Simulation summary

| Crystal | Symmetry | Case | experiment | Theory | Remark | Result |
|---|---|---|---|---|---|---|
| LiZnPO4 | I-4 | -1% uniaxial strain along [001] | unstrained LiZnPO4 (Cc): volume = 11.97 Å³/atom (diffraction) | PET-OMat-S (machine-learned potential) | - | volume per atom 12.3 Å³/atom |
| ordered Mo0.5W0.5S2 | #187 | under biaxial strain of -0.5% in the (0001) plane | - | PET-OMat-S+D3(BJ) (machine-learned potential) | - | energy relative to the unstrained structure 0.806 meV atom⁻¹; half-trace of the in-plane stress tensor (compression negative) -1.433 GPa |
| VTaC2 | #174 | under biaxial strain of -2.4% in the (11-20) plane | - | PBE | - | volume per atom 10.9 Å³/atom |
| La3Ti2AlO9 | P4/mmm | +1% biaxial strain in the (100) plane | - | PET-MAD-S 1.6 (machine-learned potential) | - | energy relative to the unstrained structure 2.519 meV atom⁻¹; half-trace of the in-plane stress tensor (compression negative) 3.428 GPa |
| lead zirconate titanate 50/50 | #25 | (010) in-plane biaxial strain of +2.4%, no out-of-plane cell relaxation | - | PBE | doubtful | hole eff. mass (directional harmonic avg.) 0.633 mₑ |
| Pb2NiWO6 | Fm-3m | - | - | r²SCAN | - | maximum site-projected spin moment 1.700 Bohr magnetons |
| Sr2SnTiO6 | #225 | - | - | PBE | doubtful: it includes the strain energy of another functional's geometry | E − E(P4/mmm) -8.98 meV atom⁻¹ |
| cubic perovskite barium titanium oxide | - | at 3 gigapascals | BaTiO3 (cubic perovskite, Pm-3m) at ambient pressure: a = 3.996 Å; BaTiO3 (cubic, Pm-3m) at ambient pressure: density = 6.02 g/cm³ | PBE | - | a 4.009 angstrom; volumetric mass density 6.008 g cm⁻³; mean NN distance 2.171 angstrom; mean Ba-site bond distance (CN = 12) 2.835 angstrom |
| ordered PtGe0.25Si0.75 | #36 | under biaxial strain of -0.5% in the (001) plane | - | r²SCAN | - | maximum distance from Pt to its first-shell neighbors 3.014 angstrom; strain along the (001) plane normal 0.464 % |
| rock-salt MgS | Fm-3m | +2.25% biaxial strain in the (111) plane | - | RPBE | - | hole eff. mass (directional harmonic avg.) 0.517 mₑ |
| CdF2 | Pnma | - | CdF2 (Fm-3m): highest zone-centre phonon = 315 cm⁻¹ (300 K, Raman scattering) | PBE | without LO-TO splitting | ω_max(Γ) 373 cm⁻¹ |
| Y4ZrNi25 | #65 | - | - | PBE | - | heat of formation -0.32 eV per atom |
| PtCuAl | #216 | - | - | LDA | - | density of electronic states g(E) within roughly 0.2 eV on either side of the Fermi level 0.407 states/eV per atom; average v_F 8.927 10⁵ m/s |
| Rb2KMnO3 | #12 | - | - | PBE+U | - | maximum site-projected spin moment 3.750 Bohr magnetons |
| Sn2Mo2S7Se | #156 | uniaxial [11-20] strain of +1.5% | - | PBE+D3(BJ) | - | density of electronic states g(E) within roughly 0.4 eV on either side of the Fermi level 0.190 states/eV per atom; energy relative to the unstrained structure 1.865 meV atom⁻¹; uniaxial stress σ (positive in tension) 1.996 GPa |
| HfMoSe2Te2 | #10 | - | - | rVV10 | - | heat of formation -0.57 eV per atom |